compound  space group  case  theory  remark  result  lab value
GeSe  -  isolated sheet  rev-vdW-DF2  -  E_vac − E_CBM 3.58 eV  -
HfVO4  #31  -  GGA-PBE  doubtful: it includes the strain energy of another functional's geometry  E_f -2.84 eV per atom  -
AgAu2N  P4/mmm  -  GGA-PBEsol  -  lowest zone-centre optic mode frequency (negative when imaginary) -30.16 1/cm  -
ordered NaTa0.5Nb0.5O3  #146  -3% biaxial strain parallel to (0001)  GGA-PBE  -  volume per atom 11.8 Å³/atom  -
ordered Na0.5Li0.5VO3  #15  +2% biaxial strain parallel to (001)  GGA-PBEsol  -  E(ε) − E(0) 1.193 meV per atom; average in-plane stress (σxx + σyy)/2 (tensile > 0) 0.969 GPa  -
Hf2TiSnS8  #8  -3% biaxial strain parallel to (100)  PBE+D3(BJ)  -  electron effective mass 0.47 m0  -
KV3O8  #11  -  PBE+U  -  E_f -2.37 eV per atom  -
ordered In0.5Ga0.5S0.5Se0.5  -  isolated sheet, uniaxially strained by -1% along a shortest lattice vector  LDA (VWN)  -  theoretical smallest direct gap 1.126 eV  -
VSi2  #139  -  GGA-PBE  -  density of electronic states g(E) within roughly 0.2 eV on either side of the Fermi level 0.402 states/eV per atom; mean Fermi speed 5.056 10⁵ m/s  -
cubic BAs  F-43m  -  PBEsol+D3(BJ)  -  volume per atom 13.6 Å³/atom  volume 13.63 Å³/atom (diffraction)
SnMoS2Se2  #187  +3% biaxial strain parallel to (0001), zero out-of-plane strain  rev-vdW-DF2  -  mean nearest-neighbor separation 2.615 Å; min. Sn–1NN distance 2.625 Å; longest Sn–X distance (X = first-shell neighbor) 2.625 Å  -
BaPbZr2O6  #25  -  r²SCAN  doubtful: it includes the strain energy of another functional's geometry  E_f -3.18 eV per atom  -